Calculated properties

According to PBEsol, Ga_Sn in SnSi₃ (No. 156) (substituted fraction x = 1/9) has a substitution energy of -0.4 eV.

At the PBE+D3(BJ) level, a sheet of WMoSe₄ (No. 51) (thickness of 4 layers) shows an ionization potential of 4.9 eV.

Measurements on ZnS (F-43m) find a volume of 19.84 Å³/atom (diffraction). At the PBEsol level, zinc blende ZnS shows a cell volume per atom of 19 Å^3/atom.

At the PBEsol level, a (010)-oriented surface of CrF₂ (chromium difluoride) (No. 14) (slab thickness = 11.6 Å) shows an avg. NN distance rNN of 1.955 Å, a film thickness (nucleus to nucleus) of 10.93 Å and a shortest nearest-neighbor distance of 1.934 Å.

At the PBE+D3(BJ) level, PdTa2S2Se4 (Cm) shows a cell volume per atom of 20 Å^3/atom.

At the PBEsol level, a (101) film of BaZn₂As₂ (around 12 Å in thickness, indices relative to the ordered structure's axes, outermost As exchanged for P) shows an ionization potential of 4.4 eV.

At the PBE level, the LiPt(112̄0) surface (No. 187) (slab thickness = 8.3 Å) (remark: doubtful) shows a N(E) within ~0.2 eV of EF of 0.546 states/eV per atom.

According to PBE, the (010) surface of Zr3WRu2Si3 (Amm2) (11.9 Å film) has a surface energy of 2.5 J/m².

At the PBEsol level, IrCu (No. 187) (remark: without LO-TO splitting) shows a highest-frequency Γ mode without LO–TO splitting of 249 cm⁻¹.

At the MACE-MPA-0 (machine-learned potential) level, V_O⁰ (site 6 of 6) in Hf₃ZrO₈ (No. 25) (24-atom supercell, referenced to the pure elements) shows a formation enthalpy of 5.9 eV.

At the r²SCAN level, Ti_Ga in K₂NaGaAs₂ (No. 15) (substituted fraction x = 1/4) (remark: doubtful) shows a total spin moment per cell of 1 μB.

At the PBE level, the fcc platinum(001) surface (slab thickness = 9.9 Å) shows an avg. NN distance rNN of 2.776 Å, a film thickness (nucleus to nucleus) of 7.810 Å and a shortest nearest-neighbor distance of 2.772 Å.

According to r²SCAN, N_O (site 3 of 5) in Nb₃HfO₈ (No. 71) (substituted fraction x = 1/16) has a cell length a of 6.917 Å, a lattice constant b of 6.883 Å, a unit-cell edge length c of 12.15 Å, a ⟨dNN⟩ (dopant site, 3-fold coordination) of 2.055 Å and a relative change in mean atomic volume of 0.120 %.

At the SevenNet-0 (machine-learned potential) level, Zr₂TiSnO₈ (No. 119) shows an E_form of -2.7 eV atom⁻¹.

According to PBEsol, the MnCu(101̄0) surface (No. 166) (slab thickness = 4.2 Å) (remark: doubtful) has a surface energy of 2.5 J/m².

At the mBJ level, N_O (site 3 of 3) in HfSn₃O₈ (No. 12) (substituted fraction x = 1/16) shows a theoretical gap between the highest occupied and lowest unoccupied levels of 3.812 eV.